D03 Cu3Al, +1% uniaxial strain along [001]
functional: EAM (force field)
energy relative to the unstrained cell: 0.027 meV/atom
uniaxial stress, positive in tension: 0.050 GPa

trigonal W2Nb2CN (space group P3m1, #156)
functional: BEEF-vdW
volume: 13.3 Å³/atom

monoclinic RbAgZnS2 (space group C2/c, #15)
functional: BEEF-vdW
energy of formation: -0.76 eV/atom

Pt5Al (space group P4/mmm)
functional: MS1
density of states within about 0.2 eV of the Fermi level: 1.081 states/eV per atom

tetragonal SnPbS4 (space group I422, #97)
functional: r²SCAN
volume: 23.2 Å³/atom

monoclinic TaW2S4 (space group C2/m, #12)
functional: r²SCAN
lowest optical phonon at the zone centre (negative if imaginary): 118.0 cm⁻¹

tetragonal BeCd3Te4 (space group I-42m, #121)
functional: GAM
energy of formation: -0.23 eV/atom

tetragonal Hf3Si2 (space group P4/mbm, #127)
functional: GGA-PBEsol
volume: 17.6 Å³/atom

tetragonal PdSi2 (space group I4/mcm, #140), on the lattice of CoSi2
functional: HSE
lowest optical phonon at the zone centre (negative if imaginary): -69.71 cm⁻¹

LiZrCu4 (space group F-43m)
functional: GGA-PBEsol
volume: 13.5 Å³/atom

pyrite-type CdO2
functional: r²SCANh+SOC
calculated smallest direct gap: 2.866 eV

triclinic ordered NaAlSe0.5S1.5 (space group P1, #1)
functional: HSE06+BSE
refractive index at 589 nm with excitons: 2.246

Ir2PtNi (space group I-4m2), +1.5% biaxial strain in the (001) plane
functional: r²SCAN
strain normal to the (001) plane: -1.426 %

Ag2ScGe (space group P4/mmm)
functional: r²SCAN
remark: doubtful
mean Fermi velocity: 5.389 10⁵ m/s

CaCdF2Cl2 (space group P2/m)
functional: HSE06+D3(BJ)
remark: doubtful: this method may have relaxed the cell to another structure than the given one
hole mass (harmonic mean over directions): 4.831 m_e
shear modulus (Hill average): 11.80 GPa
Young's modulus (Hill average): 30.28 GPa
highest zone-centre vibration of the computed cell: 365.7 cm⁻¹
energy of mixing from CdFCl and CaFCl in the R-3m structure: -8.227 meV/atom

Heusler GdPd2In, +1% biaxial strain in the (001) plane
functional: GGA-PBEsol
density: 10.50 g/cm³
mean distance to the nearest neighbour: 2.921 Å
shortest distance from In to its first shell of neighbours: 2.921 Å
longest distance from In to its first shell of neighbours: 2.921 Å
strain normal to the (001) plane: -1.326 %

tetragonal MgCu2SiS4 (space group I-42m, #121), +2.25% biaxial strain in the (001) plane, other dimensions held
functional: ωB97X
calculated smallest direct gap: 7.514 eV
observed: unstrained MgCu2SiS4 (Pmn21): band gap 3.2 eV (powder, UV/Vis/NIR diffuse reflectance)

BaSrPI (space group R3m)
functional: r²SCAN
volume: 37.7 Å³/atom

orthorhombic TaGa (space group Cmcm, #63)
functional: r²SCAN
lowest optical phonon at the zone centre (negative if imaginary): 79.58 cm⁻¹
electron-phonon coupling constant λ: 0.239
electrons' mean free path at 300 K: 13.96 nm

orthorhombic TaAl2 (space group Cmcm, #63)
functional: r²SCAN
electron-phonon coupling constant λ: 0.267
electrons' mean free path at 300 K: 13.48 nm

tetragonal Ti2Ag (space group I4/mmm, #139)
functional: PET-OMAD-S (machine-learned potential)
lowest optical phonon at the zone centre (negative if imaginary): 117.9 cm⁻¹

tetragonal HfRh2Ni (space group P4/mmm, #123)
functional: LDA
volume: 13.7 Å³/atom

MnIr3 (space group Pm-3m)
functional: GGA-PBEsol
volume: 13.4 Å³/atom

NiAs-type MgSe (space group P63/mmc)
functional: AFQMC
cohesive energy: 3.597 eV/atom
observed: MgSe (phase not stated): cohesive energy 662 kJ/mol, or 3.43 eV per atom (heats of formation)